First-principles data

formula, symmetry, system, method, remark, result, lab value
Hf4N3, C2/m, -3% biaxial strain in the (001) plane, r2SCAN+D3(BJ)-ATM, -, electronic density of states near the Fermi level (within about 0.2 eV) 0.333 states/eV per atom; strain energy 33.45 meV atom⁻¹; mean in-plane stress (negative in compression) -14.10 GPa, -
TaW4Cr4, "I4/mmm, #139", at a pressure of 6 GPa, r2SCAN, -, electronic density of states near the Fermi level (within about 0.2 eV) 0.493 states/eV per atom, -
NbHf2Te3SSe2, "Cm, #8", -, HSE12s+SOC, -, electronic density of states near the Fermi level (within about 0.2 eV) 0.350 states/eV per atom, -
CuZnS2O8, C2/m, -, HSE06, -, volume per atom 11 A^3/atom, -
CdSiP2 chalcopyrite, -, +0.75% isotropic strain within the (001) plane, TASK, -, average electron effective mass 0.36 m₀, -
Cs2LiCrH6, "P-3m1, #164", (10-11)-layered antiferromagnetic order, r2SCAN, -, largest on-site spin moment 3.018 Bohr magnetons; energy relative to the FM-initialized state 0.63 meV per Cr atom, -
LuTaSe4, P2/c, +1.8% shear strain between [001] and [010], r2SCAN, -, average electron effective mass 1.23 m₀, -
SnVS4, "P-3m1, #164", -, rVV10, -, lowest zone-center optical phonon frequency (negative if imaginary) -166.7 cm⁻¹, -
Sr4Ru2CoNiSi4, "C2, #5", -, r2SCAN, -, volumetric mass density 4.466 g cm⁻³; average nearest-neighbor distance 2.593 Å, -
Nb3ZrBi2P2, "P3m1, #156", -, PBEsol, -, electronic density of states near the Fermi level (within about 0.2 eV) 0.563 states/eV per atom; Hill-averaged shear modulus G_H 58.12 GPa; modulus of elasticity (Hill average) 152.1 GPa; second-order elastic constant C11 187.2 GPa; second-order elastic constant C12 90.49 GPa; second-order elastic constant C13 115.2 GPa, -
Ce2N2Cl5, "Cmmm, #65", -, SevenNet-0 (machine-learned potential), -, enthalpy of formation -1.2 eV per atom, -
ZrSn2S3Se3, "Cm, #8", -, MACE-MPA-0+D3(BJ) (machine-learned potential), -, volume per atom 23 A^3/atom, -
Ni2CuPb, Fm-3m, -, PET-OMat-S (machine-learned potential), -, second-order elastic constant C11 117.5 GPa; second-order elastic constant C12 129.8 GPa; second-order elastic constant C44 50.08 GPa, -
Al4PAsSb2, "Cm, #8", -1.5% [001] uniaxial strain, HSE06, -, volume per atom 25 A^3/atom, -
CePtPO, P4/nmm, -, PBEsol, -, volumetric mass density 10.10 g cm⁻³; average nearest-neighbor distance 2.379 Å; length of lattice vector a 3.939 Å; cell length c 8.100 Å; ⟨d⟩ from the Ce site to its 4 NNs 2.323 Å, -
CuZrF6, "P-3, #147", -, PBEsol, -, enthalpy of formation -2.8 eV per atom, -
UPtGe, "P-62m, #189", -, PBEsol, -, volume per atom 19 A^3/atom, UPtGe (Imm2): volume = 19.49 Å³/atom (diffraction)
V7InN2, "P4/mmm, #123", -, SOGGA, doubtful, electronic density of states near the Fermi level (within about 0.2 eV) 1.127 states/eV per atom, -
AuInGeSe4, I-4, -, WC, -, bulk modulus B_0 39 GPa, -
SrPt3B, P4mm, -, PET-OMat-S (machine-learned potential), -, Hill-averaged shear modulus G_H 46.78 GPa; modulus of elasticity (Hill average) 126.7 GPa; second-order elastic constant C11 196.6 GPa; second-order elastic constant C12 128.3 GPa; second-order elastic constant C13 112.1 GPa; second-order elastic constant C33 203.1 GPa, -
CdIn4Sb4S, "R3m, #160", -, HSE06, -, calculated direct band gap 0.250 eV, -
CuBi2F8, "C2/m, #12", -, MS-B86bl, -, magnetic moment 0.1 μB/atom, -
WO3, "Pbcn, #60", -2% isotropic strain within the (001) plane, HSEsol, doubtful, average electron effective mass 0.38 m₀, "unstrained WO3 (P21/c): electron mass = 0.9 m_e (298 K, approximate value)"
Mn2AlB2 MAB phase, -, -, WC, -, magnetic moment 0.1 μB/atom, -